Simulation summary

ordered InP$_{0.6}$As$_{0.4}$ (space group I$\bar{4}$m2, tetragonal) by GFN1-xTB (tight binding) => lowest optical phonon frequency at Γ (imaginary shown as negative) 30.36 cm⁻¹
MoN$_3$Zr$_2$ (space group P$\bar{3}$m1, trigonal) by SevenNet-0 (machine-learned potential) => lowest optical phonon frequency at Γ (imaginary shown as negative) 93.61 cm⁻¹
TaTi2VSi4 (space group Pmm2) by PET-OMAD-S (machine-learned potential) (remark: doubtful: it relaxed to a cell whose proportions differ from the given one's by over 8%) => lowest optical phonon frequency at Γ (imaginary shown as negative) 116.8 cm⁻¹
MgCdCl4, sheet by PET-OMAD-S+D3(BJ) (machine-learned potential) => lowest optical phonon frequency at Γ (imaginary shown as negative) 68.22 cm⁻¹
willemite-II N$_4$Si$_3$, +1% biaxial strain in the (001) plane by DFT-PBE => lowest optical phonon frequency at Γ (imaginary shown as negative) 273.9 cm⁻¹, average ε$_∞$ 4.716; vs lab value: unstrained N4Si3 (amorphous): electronic permittivity = 3.8
MnNaO$_2$ (space group C2/m, monoclinic), on the lattice of NaNiO2 by DFT-PBE => lowest optical phonon frequency at Γ (imaginary shown as negative) 181.2 cm⁻¹
CHfMoN (space group P3m1, trigonal) by DFT-PBEsol => lowest optical phonon frequency at Γ (imaginary shown as negative) 125.9 cm⁻¹
2H-AsGa, +0.75% uniaxial strain along [0001] by DFT (r2SCAN) => lowest optical phonon frequency at Γ (imaginary shown as negative) 61.23 cm⁻¹
CoCuMo$_2$ (space group P4/mmm, tetragonal) by SevenNet-0 (machine-learned potential) => lowest optical phonon frequency at Γ (imaginary shown as negative) 111.1 cm⁻¹
GeSSe, atomically thin sheet by DFT (r2SCAN) => lowest optical phonon frequency at Γ (imaginary shown as negative) 140.4 cm⁻¹
ordered MoS$_{1.5}$Se$_{0.5}$ (space group P3m1, trigonal), -0.5% uniaxial strain along [11-20] by PBE+D3(BJ) => lowest optical phonon frequency at Γ (imaginary shown as negative) 34.68 cm⁻¹, average ε$_∞$ 13.26, polarization-averaged long-wavelength refractive index 3.641
ordered AlP$_{0.5}$As$_{0.5}$ (space group P3m1, trigonal), -1.5% biaxial strain in the (11-20) plane by DFT-PBEsol => lowest optical phonon frequency at Γ (imaginary shown as negative) 44.78 cm⁻¹, average ε$_∞$ 8.934, polarization-averaged long-wavelength refractive index 2.989
CoIrMn (space group Imma, orthorhombic) by SevenNet-l3i5 (machine-learned potential) (remark: not the ground state) => lowest optical phonon frequency at Γ (imaginary shown as negative) -83.44 cm⁻¹
GeSb$_2$Te$_4$ (space group I$\bar{4}$m2, tetragonal) by DFT-PBE => lowest optical phonon frequency at Γ (imaginary shown as negative) -110.4 cm⁻¹
KLiSnN2 (space group P-4m2), +1% biaxial strain in the (100) plane by DFT-PBEsol => lowest optical phonon frequency at Γ (imaginary shown as negative) 85.79 cm⁻¹
CdZnSe2 (space group P63mc), -3% biaxial strain in the (0001) plane by DFT-PBEsol => lowest optical phonon frequency at Γ (imaginary shown as negative) 28.74 cm⁻¹
LiGa (space group Fd-3m), on the lattice of LiAl by DFT (r2SCAN) => lowest optical phonon frequency at Γ (imaginary shown as negative) 160.1 cm⁻¹
ordered GaSe$_{0.5}$S$_{0.5}$, atomically thin sheet by DFT (r2SCAN) => lowest optical phonon frequency at Γ (imaginary shown as negative) 64.33 cm⁻¹
Te$_2$W, atomically thin sheet, -0.5% biaxial strain in its plane by DFT-PBEsol => lowest optical phonon frequency at Γ (imaginary shown as negative) 122.3 cm⁻¹
MgO$_7$Zn$_6$ (space group R3m, rhombohedral) by SevenNet-0+D3(BJ) (machine-learned potential) => lowest optical phonon frequency at Γ (imaginary shown as negative) 41.16 cm⁻¹
C$_2$SiZr (space group R3m, rhombohedral), on the lattice of TiSiC2 by DFT-PBEsol => lowest optical phonon frequency at Γ (imaginary shown as negative) 90.60 cm⁻¹
BaO2 (space group Cmcm) by DFT-PBEsol => lowest optical phonon frequency at Γ (imaginary shown as negative) 91.45 cm⁻¹, average ε$_∞$ 3.148
trigonal Te (space group P3121), +1.5% shear strain between [1-100] and [0001] by optB88-vdW => lowest optical phonon frequency at Γ (imaginary shown as negative) 65.01 cm⁻¹
CuGaS2 (space group R-3m) by DFT (LDA) => lowest optical phonon frequency at Γ (imaginary shown as negative) 122.8 cm⁻¹
B2 RuSi, +1% biaxial strain in the (001) plane by optB88-vdW => lowest optical phonon frequency at Γ (imaginary shown as negative) 179.8 cm⁻¹
BiGaGeS$_4$ (space group I$\bar{4}$m2, tetragonal) by PET-OMat-S (machine-learned potential) => lowest optical phonon frequency at Γ (imaginary shown as negative) -168.0 cm⁻¹
B2 AuMg (space group Pm-3m), +1.2% uniaxial strain along [001] by DFT-PBE => lowest optical phonon frequency at Γ (imaginary shown as negative) 187.8 cm⁻¹
CGe$_2$O$_2$ (space group I$\bar{4}$m2, tetragonal), +1% biaxial strain in the (001) plane, other dimensions held by PBE+D3(BJ) => lowest optical phonon frequency at Γ (imaginary shown as negative) 163.6 cm⁻¹, average ε$_∞$ 5.078
InLi$_2$Pb (space group Fm$\bar{3}$m, cubic) by MACE-MPA-0 (machine-learned potential) => lowest optical phonon frequency at Γ (imaginary shown as negative) 66.62 cm⁻¹
SnGeSe2 (space group Pm) by PET-OMat-S (machine-learned potential) => lowest optical phonon frequency at Γ (imaginary shown as negative) 52.84 cm⁻¹
2H-CSi (space group P6$_3$mc, hexagonal), +3% biaxial strain in the (0001) plane, other dimensions held by DFT-PBE => lowest optical phonon frequency at Γ (imaginary shown as negative) 257.3 cm⁻¹, average ε$_∞$ 7.226; vs lab value: unstrained CSi (P63mc): electronic permittivity = 6.84 (along c, long-wavelength limit of Cauchy fit to measured indices)
GeMgO$_6$Ti$_2$ (space group R3, rhombohedral) by DFT-PBE => lowest optical phonon frequency at Γ (imaginary shown as negative) 53.86 cm⁻¹